Within DFT (PBEsol), Ni2InBi [Pmn21] is found to have a lattice constant a of 4.014 Å, a lattice constant b of 6.383 Å, a lattice constant c of 5.287 Å, a density of 10.82 g/cm³, a mean distance to the nearest neighbour of 2.602 Å and a shortest distance between two atoms of 2.539 Å.
Within HSE06+D3(BJ), a neutral missing O atom (next to 3 Al) in monoclinic GaAlO3 [Cm, No. 8] (30-atom host supercell) is found to have a theoretical widest gap near the Fermi level of 2.933 eV and a theoretical gap between filled and empty levels of 2.933 eV. As measured, GaAlO3 (alloy, R-3c) has a band gap of 6.45 eV (film, XPS energy-loss onset).
WMoN2 [P63/mmc] (under +0.75% of biaxial strain in the (0001) plane (on the ordered crystal's own axes)) was studied in optB88-vdW, where its density of states within about 0.4 eV of the Fermi level equals 0.433 states/eV per atom.
the (11-20) rhombohedral NaNbO3 surface [R3c, No. 161] (film 10.8 angstroms in thickness) was studied in DFT-LDA, where its surface energy equals 1.16 J/m2.
the (111) bcc Fe surface (film 6.6 angstroms in thickness) was studied in DFT (PBEsol), where its density of states within about 0.2 eV of the Fermi level equals 1.139 states/eV per atom, its spin polarisation near the Fermi level equals -25.30 % and its largest spin moment on one atom equals 2.883 μB.
A neutral Te-on-Sb antisite (site 2 of 2) in a sheet of GeSb2Te4 (28-atom host supercell) was studied in DFT (PBEsol) (remark: doubtful), where its work function equals 5.11 eV.
Within DFT (PBE), the (10-10) hexagonal WN surface [P63mc, No. 186] (film 5.1 angstroms in thickness) is found to have a mean distance to the nearest neighbour of 1.919 Å, a distance between the film's outermost nuclei of 3.473 Å and a shortest distance between two atoms of 1.919 Å.
A neutral missing N atom (next to 3 Cr and 3 W) in monoclinic W2MoCrN4 [Cm, No. 8] (24-atom host supercell) was studied in DFT (PBEsol) (remark: doubtful), where its mean outward shift of the defect site's first shell of neighbours equals 0.002 Å and its largest shift of a host atom equals 0.103 Å.